{"compound": "monoclinic Ti3Zr4HfSi8", "space_group": "Pm, monoclinic", "method": "PET-MAD-S 1.6 (machine-learned potential)", "V/N [A^3/atom]": 16.5}
{"compound": "cubic Au", "space_group": "Fm-3m, cubic", "method": "PBE", "V/N [A^3/atom]": 17.9, "experiment": "volume = 16.96 Å³/atom (diffraction)"}
{"compound": "hexagonal FeMnSb", "space_group": "P-62m, hexagonal", "method": "PET-OMat-S (machine-learned potential)", "V/N [A^3/atom]": 15.8}
{"compound": "rhombohedral Al2Cd3O6", "space_group": "R3m, rhombohedral", "method": "PBEsol", "V/N [A^3/atom]": 12.4}
{"compound": "monoclinic Ga2AlN3", "space_group": "Cm, monoclinic", "method": "SevenNet-l3i5 (machine-learned potential)", "V/N [A^3/atom]": 11.4}
{"compound": "trigonal Al3CuNi", "space_group": "P3m1, trigonal", "method": "PET-OMat-S (machine-learned potential)", "V/N [A^3/atom]": 14.2}
{"compound": "trigonal Ge5Si3", "space_group": "P3m1, trigonal", "system": "+1.5% isotropic strain within the (0001) plane", "method": "Tersoff (force field)", "V/N [A^3/atom]": 22.1}
{"compound": "ZrSi2N4", "space_group": "Cc", "method": "PET-OMAD-S (machine-learned potential)", "V/N [A^3/atom]": 10.7}
{"compound": "CdS", "space_group": "P63mc", "system": "at 12 GPa", "method": "PBEsol", "V/N [A^3/atom]": 21.4, "experiment": "CdS (F-43m) at ambient pressure: volume = 24.81 Å³/atom (diffraction)"}
{"compound": "cubic NbN", "method": "PBE", "V/N [A^3/atom]": 10.8, "experiment": "volume = 10.52 Å³/atom (diffraction)"}
{"compound": "rock-salt LiH", "system": "-1% isotropic strain within the (001) plane", "method": "PBEsol", "V/N [A^3/atom]": 7.7, "experiment": "unstrained LiH (Fm-3m): volume = 8.45 Å³/atom (diffraction)"}
{"compound": "rhombohedral SnPb4S4Te", "space_group": "R3m, rhombohedral", "system": "under uniaxial strain of +1.5% in the [010] direction", "method": "PET-OMat-S (machine-learned potential)", "V/N [A^3/atom]": 28.3}
{"compound": "BaSrHf2O6", "space_group": "Cmmm", "method": "MACE-MPA-0 (machine-learned potential)", "V/N [A^3/atom]": 14.5}
{"compound": "cubic vacancy-ordered double perovskite SnRb2I6", "method": "r2SCAN", "V/N [A^3/atom]": 44.5, "experiment": "volume = 43.36 Å³/atom (diffraction)"}
{"compound": "rhombohedral Sn4GeSTe4", "space_group": "R3m, rhombohedral", "system": "+3% isotropic strain within the (11-20) plane", "method": "PET-OMat-S (machine-learned potential)", "V/N [A^3/atom]": 31.9}
{"compound": "tetragonal HfGeO4", "space_group": "P-421m, tetragonal", "method": "PBE", "V/N [A^3/atom]": 11.3, "experiment": "HfGeO4 (I41/a): volume = 10.34 Å³/atom (diffraction)"}
{"compound": "trigonal In2PAs", "space_group": "P3m1, trigonal", "method": "LDA", "V/N [A^3/atom]": 25.9}
{"compound": "Al2Cu", "space_group": "P-3m1", "system": "-2% biaxial strain in the (0001) plane", "method": "LDA", "V/N [A^3/atom]": 13.5, "experiment": "unstrained Al2Cu (I4/mcm): volume = 14.96 Å³/atom (diffraction)"}
{"compound": "AlTaN2O", "space_group": "Fmmm", "method": "PBEsol", "V/N [A^3/atom]": 11.8}
{"compound": "orthorhombic FeInNP", "space_group": "Pmm2, orthorhombic", "system": "-1.5% isotropic strain within the (001) plane", "method": "PET-OMAD-S (machine-learned potential)", "V/N [A^3/atom]": 15.0}
{"compound": "monoclinic In5PAs2Sb2", "space_group": "Cm, monoclinic", "system": "-3.6% isotropic strain within the (010) plane", "method": "PET-OMat-S (machine-learned potential)", "V/N [A^3/atom]": 30.1}
{"compound": "BaSnO2S", "space_group": "P4/mmm", "method": "r2SCAN+D3(BJ)", "V/N [A^3/atom]": 17.7}
{"compound": "Ir3Ge7-type Mo3Sb7", "method": "r2SCAN", "V/N [A^3/atom]": 22.3}
{"compound": "In", "space_group": "Pm-3m", "method": "PBE", "V/N [A^3/atom]": 28.8, "experiment": "In (I4/mmm): volume = 25.49 Å³/atom (diffraction)"}